DFT results

Within PBE+D3(BJ)+SOC, NiAs-type SnCu (biaxial ε∥ = +2.4%, (0001) plane) is found to have a density of states N(E) averaged over approximately EF ± 0.2 eV of 0.323 states/eV per atom, an average vF of 11.06 10⁵ m/s, an E(ε) − E(0) of 12.03 meV atom⁻¹ and a mean biaxial stress (tension positive) of 4.248 GPa.

Within DFT-PBEsol, zinc blende ZnSe in F-43m (remark: without LO-TO splitting) is found to have a highest-frequency Γ mode without LO–TO splitting of 211 cm-1. In the lab, it shows a highest zone-centre phonon of 205 cm⁻¹ (zinc blende, powder, 300 K, Raman scattering).

Within SCAN, Sr2SeS in P4/mmm is found to have a calculated E_gap of 2.73 eV.

CdZnSe2 in P-4m2 (-1% uniaxial strain along [001]) was studied in DFT-PBEsol, where its elastic Debye temperature θD equals 219.7 K.

Within vdW-DF-cx, rutile SnO2 in P42/mnm (at 3 GPa) is found to have a me* of 0.13 m_e. Experiment gives SnO2 (P42/mnm) at ambient pressure an electron mass of 0.3 m_e (density-of-states).

fcc Ca in Fm-3m (at 0.5 GPa) was studied in DFT-r2SCAN, where its resistivity ρ at 300 K equals 6.3 uOhm cm. In the lab, Ca (fcc, Fm-3m) at ambient pressure shows a resistivity of 3.43 μΩ cm.

Within PBE0@PBE, SrGaGeH in P3m1 (biaxial ε∥ = +2%, (0001) plane) is found to have a calculated minimum direct energy gap of 1.217 eV.

Al3InN4 in Cm was studied in DFT-PBEsol, where its bulk modulus K equals 181 GPa.

TiAgGa2 in P4/mmm was studied in PET-OMAD-S (machine-learned potential), where its cell volume per atom equals 15.6 Å^3/atom.

Within r2SCAN+SOC, TiNbC in R3m (remark: doubtful: it includes the strain energy of another functional's geometry) is found to have a formation energy of -0.66 eV atom⁻¹.

cubic perovskite BaSnO3 (at 5 gigapascals) was studied in PBE+D3(BJ)+SOC, where its cell volume per atom equals 14.1 Å^3/atom. Measurements on BaSnO3 (Pm-3m) at ambient pressure find a volume of 13.87 Å³/atom (diffraction).

Within DFT (LDA), LaPd2Pb in P4/mmm is found to have a bulk modulus K of 103 GPa.

Within DFT-PBEsol, fcc Pd (+1.2% [001] uniaxial strain) is found to have a product of resistivity and electron mean free path in the ab plane of 4.095 10⁻¹⁶ Ω m², a ρ0 × λ (∥ c) of 4.048 10⁻¹⁶ Ω m², an E(ε) − E(0) of 0.710 meV atom⁻¹ and a uniaxial stress (tension positive) of 1.220 GPa.

fcc Cu (biaxial ε∥ = +1.6%, (001) plane) was studied in DFT-PBE (remark: doubtful), where its E(ε) − E(0) equals 1.036 meV atom⁻¹.

NaAlSi in P4/nmm (biaxial ε∥ = +1%, (001) plane) was studied in PBE+D3(BJ), where its cell volume per atom equals 20.3 Å^3/atom. Experiment gives unstrained NaAlSi (P4/nmm) a volume of 21.03 Å³/atom (diffraction).

InAlP2 in P3m1 (biaxial ε∥ = -4.5%, (0001) plane) was studied in SCAN, where its cell volume per atom equals 21.3 Å^3/atom.